According to DFT-PBEsol, ordered Zr0.5Ti0.5O2 (P21/m, No. 11) has a calculated electronic band gap of 2.79 eV. As measured, Zr0.5Ti0.5O2 (alloy, Pbcn) has a band gap of 3.65 eV (diffuse reflectance at room temperature).
At the PBEsol+D3 level, CGe2O6 (C222, No. 21) shows an electron effective mass of 0.48 m0.
According to DFT (r2SCAN), a sheet of ZrPtS2Se2 (+1.6% biaxial strain in its plane) (remark: doubtful: the k-points may have missed a band edge, or a crossing of bands) has an electron effective mass of 0.42 m0.
At the DFT (LDA) level, ordered W0.5Mo0.5S1.5Te0.5 (P3m1, No. 156) ((0001) biaxial strain, ε = -3%) shows a calculated electronic band gap of 0.50 eV.
According to r2SCAN+rVV10, CLaRe2Si (Cmcm, No. 63) (remark: doubtful: it includes the strain energy of another functional's geometry) has a formation energy of -0.49 eV/atom.
At the SCAN level, TiRu2IrO8 (Pmmm) (remark: doubtful) shows a density of states within about 0.4 eV of the Fermi energy of 0.371 states/eV per atom, a spin polarisation in the vicinity of the Fermi level of -15.83 % and a largest on-site spin moment of 1.279 μ_B.
According to RPBE, the hafnium zirconium nitride Hf5ZrN6 (P-6m2, No. 187) has a density of states within about 0.4 eV of the Fermi energy of 0.243 states/eV per atom.
At the DFT-PBEsol level, Sr2TiTaO6 (P4/mmm) (-0.75% biaxial strain in the (001) plane) shows a calculated electronic band gap of 0.00 eV.
At the DFT-PBE level, the yttrium gallium nitride YGa2N3 (P3m1, No. 156) shows an electron effective mass of 0.15 m0.
At the SevenNet-0 (machine-learned potential) level, the mercury ruthenium phosphide HgRuP2 (R3m, No. 160) shows a formation energy of 0.01 eV/atom.
At the PBE+D3(BJ) level, KI3 (potassium triiodide) (I4/mmm, No. 139) shows a mean atomic volume of 39.6 Å^3/atom.
According to DFT-PBE, Na2TaNbO6 (Fm-3m) (remark: doubtful) has a directionally averaged hole effective mass (harmonic mean) of 1.637 m0.
At the SCAN level, CsGaOSe (Pmm2, No. 25) (under 1.5 GPa pressure) shows a mean atomic volume of 24.6 Å^3/atom.
According to DFT-PBEsol, the copper indium scandium oxide Cu2InScO4 (P-3m1, No. 164) has a formation energy of -1.78 eV/atom.
At the DFT-PBE level, the palladium gallium antimonide Pd2GaSb (Pmn21, No. 31) shows a mean atomic volume of 18.7 Å^3/atom.
According to DFT (r2SCAN), ordered Al1.5Ga0.5S3 (R3, No. 146) has an electron effective mass of 0.58 m0.
According to DFT-PBEsol, a sheet of SSeTi has a density of states within about 0.2 eV of the Fermi energy of 0.208 states/eV per atom.
At the RPBE level, a sheet of niobium tungsten oxide NbW3O8 shows a density of states within about 0.2 eV of the Fermi energy of 0.113 states/eV per atom.
At the DFT-PBE level, rutile HfO2 (P42/mnm) (+2% biaxial strain in the (001) plane) shows an elastic strain energy of 10.67 meV/atom and an average in-plane normal stress (+ tensile, − compressive) of 6.821 GPa.
At the PET-OMat-S (machine-learned potential) level, Ge2PbSn3 (P3m1, No. 156) shows a bulk modulus B of 36 GPa.
According to DFT-PBE, the cobalt nickel selenide CoNiSe2 (P-3m1, No. 164) (under 2.5 GPa pressure) has a density of states within about 0.2 eV of the Fermi energy of 0.817 states/eV per atom and a mean carrier speed at the Fermi energy of 3.337 10⁵ m/s.
According to HSE06@PBE, the gallium aluminum oxide GaAlO3 (R3c, No. 161) ((0001) biaxial strain, ε = -1%) has a calculated direct gap E_g,dir of 6.220 eV. Experiment gives GaAlO3 (alloy, R-3c) a band gap of 6.45 eV (film, XPS energy-loss onset).
At the r2SCAN+D3(BJ) level, beta-magnesium chloride ((0001) biaxial strain, ε = +1.5%) shows a lattice parameter a of 3.674 angstrom, a density of 2.341 g cm⁻³, an average nearest-neighbor distance of 2.513 angstrom, a smallest first-neighbour distance of chlorine of 2.513 angstrom, a longest Cl–neighbour distance in the first coordination sphere of 2.513 angstrom and a strain along the (0001) plane normal of -0.895 %. In the lab, unstrained MgCl2 (P-3m1) shows a = 3.641, c = 5.927 Å (diffraction). In the lab, unstrained MgCl2 (R-3m) shows a density of 2.33 g/cm³ (given as specific gravity).
At the DFT-PBEsol level, the Ru-Co-Sn compound Ru2CoSn (Pm-3m, No. 221) shows a formation energy of 0.20 eV/atom.
According to DFT (r2SCAN), Pb3S2Se2Sn (Pmmm, No. 47) has a mean atomic volume of 27.6 Å^3/atom.
According to DFT-PBE, rock-salt LaN (Fm-3m) has a Hill-averaged shear modulus G_H of 67.50 GPa, a Young's modulus (Voigt–Reuss–Hill average) of 171.2 GPa, an elastic modulus C11 of 205.4 GPa, an elastic modulus C12 of 81.59 GPa and an elastic modulus C44 of 71.49 GPa.
According to DFT (r2SCAN), corderoite (Hg3S2Cl2) (I213) (at 1 GPa) has a frequency of the lowest Γ-point optical mode (negative values denote imaginary frequencies) of 28.75 cm^-1.
At the DFT (r2SCAN) level, Li5Mn3O10Si2 (P1, No. 1) shows a magnetic moment of 0.20 μ_B/atom.
At the MACE-MPA-0 (machine-learned potential) level, ordered Ba0.5Sr0.5HfO3 (P4/nbm, No. 125) shows a frequency of the highest optical mode at Γ in the computed cell of 777.6 cm^-1 and a total-energy difference E − E(ordered I-42m) of -0.386 meV/atom.
According to DFT-PBE, ordered Ta2.5Nb0.5Sb (P-4m2, No. 115) ((001) biaxial strain, ε = +2%) has a mean atomic volume of 19.1 Å^3/atom.
According to GFN1-xTB (tight binding), Ge2Si3Sn (P3m1, No. 156) (+3.6% biaxial strain parallel to (0001), zero out-of-plane strain) has a frequency of the lowest Γ-point optical mode (negative values denote imaginary frequencies) of 46.18 cm^-1.
According to DFT (r2SCAN), BBa3O7P (P63mc, No. 186) has a formation energy of -3.11 eV/atom.